Calculated properties

HSE06 predicts that rhombohedral B4PAsSb2 (space group R3m) has a theoretical smallest direct gap of 1.755 eV.
DD-RSH-CAM predicts that triclinic C2FNO (space group P-1) has a theoretical band gap of 10.1 eV.
LAK predicts that MoGeSi (space group F222) has a density of states within about 0.2 eV of the Fermi level of 0.245 states/eV per atom.
PBEsol gives TiNb2Al9 (space group Fmmm) (at 10 GPa) a lowest optical phonon at the zone centre (negative if imaginary) of 135.5 cm⁻¹.
PBEsol gives rhombohedral Y2SeH4 (space group R-3m) (remark: doubtful) a static permittivity of 17.
LDA gives cubic Ba2Sb (space group Fm-3m) (in the unit cell of Ba2As) a theoretical band gap of 0.0 eV.
HSE06 gives monoclinic ScInAl2N4 (space group P2/m) (at 2 gigapascals) a theoretical band gap of 3.1 eV.
BEEF-vdW gives In4N2AsSb (space group Pmm2) a volume of 24 Å³ per atom.
BEEF-vdW gives tetragonal Pt2InSn (space group P4/mmm) a density of states within about 0.2 eV of the Fermi level of 0.373 states/eV per atom and a mean Fermi velocity of 7.782 10⁵ m/s.
DD-RSH-CAM predicts that AlB2N3 (space group Imm2) (-1% biaxial strain in the (010) plane) has a theoretical band gap of 5.3 eV.
PET-OMAD-S (machine-learned potential) predicts that orthorhombic YTiB4 (space group Pmmm) has a bulk modulus of 201 GPa.
HSE12 predicts that monoclinic LaLu3N2Se2F2 (space group Cm) has a theoretical band gap of 2.8 eV.
MACE-MPA-0 (machine-learned potential) predicts that tetragonal Y3Ir2Zn (space group P4/mmm) has a volume of 21 Å³ per atom.
r2SCAN gives NiSn4 (space group I4/mmm) (+2.4% biaxial strain in the (001) plane) a lowest optical phonon at the zone centre (negative if imaginary) of 13.44 cm⁻¹.
HSE06 predicts that monoclinic CoC2N2S2 (space group C2/m) has a largest spin moment on one atom of 2.575 μB. Experimentally, CoC2N2S2 (C2/m) has an ordered moment of 3.018 μB (for Co, 1.5 K, powder neutron diffraction).
LDA predicts that Al4GeO8 (space group C2/m) (+1% uniaxial strain along [100]) has a theoretical band gap of 3.9 eV.
PBEsol0 gives MoSbF6 (space group R-3) (remark: doubtful: it relaxed to a cell whose proportions differ from the given one's by over 8%) a theoretical band gap of 4.2 eV.
PBEsol predicts that tetragonal InGaTe5 (space group I-4) (remark: doubtful) has a static permittivity of 26.
r²SCAN-L gives trigonal HfZr5C3N3 (space group P3m1) a density of states within about 0.4 eV of the Fermi level of 0.258 states/eV per atom.
PBEsol gives hexagonal Y3CuSnS7 (space group P63) a lowest optical phonon at the zone centre (negative if imaginary) of 54.04 cm⁻¹, a mean electronic relative permittivity of 8.475 and a long-wavelength refractive index (mean over directions) of 2.911.
SCAN+rVV10 predicts that tetragonal CsLiMgTe2 (space group I-4m2) has a hole mass (harmonic mean over directions) of 1.021 m_e.
r2SCAN predicts that orthorhombic Zr4PbGe (space group Imma) (remark: without LO-TO splitting) has a top optical phonon of 253 cm⁻¹.
PET-OMAD-S (machine-learned potential) gives orthorhombic ZrTiC2 (space group Pmmn) a lowest optical phonon at the zone centre (negative if imaginary) of 196.0 cm⁻¹.
LDA gives Cs2SrZn2S4 (space group C2/m) a mean electron mass of 0.26 electron masses.